HSE run on Sc2TiNi9 (P4/mmm) finished: density of states within about 0.4 eV of the Fermi energy = 0.566 states/eV per atom
GGA-PBEsol run on Sr₃Sc₂Cu₂O₅Se₂ (I4/mmm), Sb substituting for Se, 1 of 4 replaced finished: calculated maximum bandgap in the neighbourhood of the Fermi energy = 1.308 eV, calculated energy separation between the highest filled and lowest empty states = 0.000 eV; vs measured: undoped Sr3Sc2Cu2O5Se2 (I4/mmm): band gap = 2.9 eV
HSE run on lanthanum titanium trioxide (C2/m), (001) surface plane, 11.7 Å thick finished: calculated direct band gap = 0.323 eV; vs measured: bulk LaTiO3 (Pnma): band gap = 0.1 eV (300 K, optical conductivity)
r²SCAN+rVV10 run on Ge₃Cl₈ (P2₁/c) finished: density ρ = 3.120 g/cm³, mean nearest-neighbour (NN) spacing = 2.329 Å, a-axis lattice constant = 6.932 Å, length of lattice vector b = 6.271 Å, lattice constant c = 13.12 Å, β angle of the conventional unit cell = 110.7 deg
MS0 run on Cr₄CoGaS₈ (F4̄3m), Bi substituting for S (next to 1 Co and 3 Cr), 1 of 32 replaced (remark: doubtful: it includes the strain energy of another functional's geometry) finished: substitution energy E_sub = 3.1 eV
LDA run on B₂Al₈P₂SbAs₇ (Pm) (remark: doubtful: it includes the strain energy of another functional's geometry) finished: formation energy referenced to the R3m phases of BAl₄PSb₄ and BAl₄PAs₄ = 26.28 meV per atom
TM run on GaAl₄P₄As (Cm), (010) surface plane, 5.8 Å thick finished: calculated direct band gap = 0.642 eV
r²SCAN run on RuIr₃ (Pm3̄m), neutral interstitial B atom, cell size N_atoms = 32 finished: maximum host-atom displacement = 0.121 Å
vdW-DF-cx run on MnRhNiAl (F4̄3m) finished: total magnetic moment per atom = 1.1 μB/atom
HSE run on Sr₂CaP₄ (Fdd2), (010) surface plane, 12.8 Å thick finished: conduction band minimum below the vacuum level = 2.0 eV
r²SCAN run on CuMnZrS₄ (Imma) finished: density of states within about 0.4 eV of the Fermi energy = 0.289 states/eV per atom, spin polarization P close to the Fermi level = 87.77 %, maximum site-projected spin moment = 3.969 μB
r²SCAN run on vanadium monoselenide (Cmcm), Fe substituting for vanadium, 1 of 16 replaced finished: substitution energy E_sub = 1.6 eV
rev-vdW-DF2 run on Hf₃Zr₂C₄N (R3̄m), neutral Hf monovacancy (site 1 of 2), cell size N_atoms = 30 (remark: doubtful: the cell's symmetry or starting geometry may have kept it from a lower structure) finished: density of states within about 0.4 eV of the Fermi energy = 0.267 states/eV per atom
LDA run on UHg₂ (P6/mmm), (112̄0) surface plane, 10.1 Å thick finished: total magnetic moment per atom = 1.0 μB/atom
SevenNet-0 (machine-learned potential) run on VWIr₂ (P4/mmm), neutral Ir monovacancy, 32-atom host supercell, chemical potentials taken from the elemental phases finished: ΔEf = 2.9 eV
r²SCAN+rVV10 run on CaB₂GeO₆ (R3̄), Cr substituting for Ge, 1 of 4 replaced finished: total magnetic moment per cell = 2 μB, maximum site-projected spin moment = 1.807 μB
MACE-MPA-0 (machine-learned potential) run on WPtNi₂ (I4̄m2) finished: elastic stiffness constant C44 = 134.7 GPa, ν (Hill average) = 0.334, longitudinal wave velocity of the polycrystalline aggregate = 5.142 km s⁻¹, isotropic aggregate VS = 2.568 km s⁻¹, θD from elastic constants = 362.3 K
GAM run on CdZnSi₂P₄ (I4̄), Hg substituting for Cd, 1 of 5 replaced finished: substitution energy E_sub = 0.7 eV
GGA-PBEsol run on Ru₂Co₄NiPtAl₈ (I4/mmm) finished: longitudinal wave velocity of the polycrystalline aggregate = 6.630 km s⁻¹, isotropic aggregate VS = 3.707 km s⁻¹, θD from elastic constants = 532.8 K
OFR2 run on Mg₃Ir₂PtIn₃ (P6̄2m), neutral interstitial N atom, cell size N_atoms = 27 finished: density of states within about 0.4 eV of the Fermi energy = 0.420 states/eV per atom
r²SCAN run on InGa₃PAs₃ (P3m1), Te substituting for P, 1 of 4 replaced finished: a-axis lattice constant = 4.091 Å, lattice constant c = 13.38 Å, mean dopant–neighbour distance over the 4 closest atoms = 2.771 Å, relative change in mean atomic volume = 3.191 %
GGA-PBEsol run on purple plague (AuAl₂), Mg substituting for Au, 1 of 8 replaced finished: substitution energy E_sub = 3.0 eV
optPBE-vdW run on HfSb2 (I4/mcm) (remark: doubtful: it includes the strain energy of another functional's geometry) finished: formation energy from the elements = -0.4 eV per atom
PET-OMat-S+D3(BJ) (machine-learned potential) run on CuInTe2 (I-42d), Sc substituting for Cu, 1 in 8 finished: substitution energy E_sub = -0.7 eV